Simulation summary

* hexagonal WO3 (P6/mmm), at 3 GPa: PBEsol unit-cell edge length a 7.365 Å, c-axis lattice parameter 3.792 Å, crystallographic density D$_{x}$ 6.484 g/cm^3, average nearest-neighbor distance ⟨d$_{NN}$⟩ 1.897 Å, minimum distance from W to its nearest neighbors 1.896 Å, longest W bond length in the first coordination shell 1.899 Å [experiment: WO3 (P6/mmm) at ambient pressure: a = 7.298, c = 3.899 Å (powder, diffraction); WO3 (monoclinic, P21/c) at ambient pressure: density 7.2 g/cm³]
* Ga$_{2}$NAs (#8), +1% (001) biaxial strain: r2SCAN unit-cell edge length a 13.52 Å, b-axis lattice constant 3.626 Å, c-axis lattice parameter 8.520 Å, crystallographic density D$_{x}$ 5.661 g/cm^3, average nearest-neighbor distance ⟨d$_{NN}$⟩ 2.127 Å, minimum distance from Ga to its nearest neighbors 1.938 Å
* Hg$_{2}$SeTe (#156), +1% [11$\bar{2}$0] uniaxial strain: PBEsol unit-cell edge length a 4.463 Å, c-axis lattice parameter 7.307 Å, crystallographic density D$_{x}$ 7.947 g/cm^3, average nearest-neighbor distance ⟨d$_{NN}$⟩ 2.699 Å, minimum distance from Hg to its nearest neighbors 2.657 Å, longest Hg bond length in the first coordination shell 2.824 Å
* GaInAsP (#31): PBEsol unit-cell edge length a 4.080 Å, b-axis lattice constant 8.154 Å, c-axis lattice parameter 5.764 Å, crystallographic density D$_{x}$ 5.030 g/cm^3, average nearest-neighbor distance ⟨d$_{NN}$⟩ 2.423 Å